Calculated properties

We ran MACE-MPA-0 (machine-learned potential) on CuNi<sub>2</sub>O<sub>4</sub> [Fd-3m, no. 227] ((001) biaxial strain, ε = +0.8%) and found that its volume per atom is 10.1 Å3/atom.
We ran SevenNet-0 (machine-learned potential) on La2PtSnO6 [R-3] and found that its volume per atom is 13.9 Å3/atom.
When NaCl-type SnSe is calculated with PW91, the volume per atom is 27.7 Å3/atom. When it is measured, the volume is 27.27 Å³/atom (diffraction).
When AuInSSe [R3m] (at 4 GPa) is calculated with PBE, the volume per atom is 20.4 Å3/atom.
When ZnTiO<sub>3</sub> [Imma, no. 74] is calculated with rigid-ion Morse (force field), the volume per atom is 10.2 Å3/atom.
When LuYTi<sub>2</sub>O<sub>6</sub> [P4/mmm, no. 123] is calculated with PBE, the volume per atom is 11.6 Å3/atom.
When SnSSe [P3m1, no. 156] is calculated with r²SCAN+D3(BJ), the volume per atom is 24.6 Å3/atom.
We ran SevenNet-0 (machine-learned potential) on Ba<sub>2</sub>CaFeO<sub>4</sub> [Pmmm, no. 47] and found that its volume per atom is 17.9 Å3/atom.
We ran PET-OMat-S (machine-learned potential) on HCrSe<sub>2</sub> [Cmcm, no. 63] and found that its volume per atom is 19.0 Å3/atom.
When LuCo7O12 [Immm] is calculated with PBE+U, the volume per atom is 9.1 Å3/atom.
We ran PBE on NaAgO [I4/mmm] (+2% uniaxial strain along [001]) and found that its volume per atom is 18.1 Å3/atom. In the lab, unstrained NaAgO (I4/mmm) shows a volume of 17.43 Å³/atom (diffraction).
When PbZnTe<sub>2</sub> [P3m1, no. 156] is calculated with PET-MAD-S 1.6 (machine-learned potential) (remark: doubtful: it relaxed to a cell whose proportions differ from the given one's by over 8%), the volume per atom is 33.2 Å3/atom.
We ran SevenNet-0 (machine-learned potential) on CaAgAs [P6<sub>3</sub>/mmc, no. 194] and found that its volume per atom is 22.6 Å3/atom. In the lab, CaAgAs (P-62m) shows a volume of 21.32 Å³/atom (diffraction).
When TiWC<sub>2</sub> [Pmm2, no. 25] is calculated with PBEsol, the volume per atom is 10.4 Å3/atom.
We ran SevenNet-l3i5 (machine-learned potential) on K<sub>2</sub>Sr<sub>8</sub>Si<sub>3</sub>S<sub>5</sub> [Fmm2, no. 42] and found that its volume per atom is 29.8 Å3/atom.
When ordered Cd<sub>0.5</sub>Zn<sub>0.5</sub>O [Cm, no. 8] is calculated with WC, the volume per atom is 13.7 Å3/atom.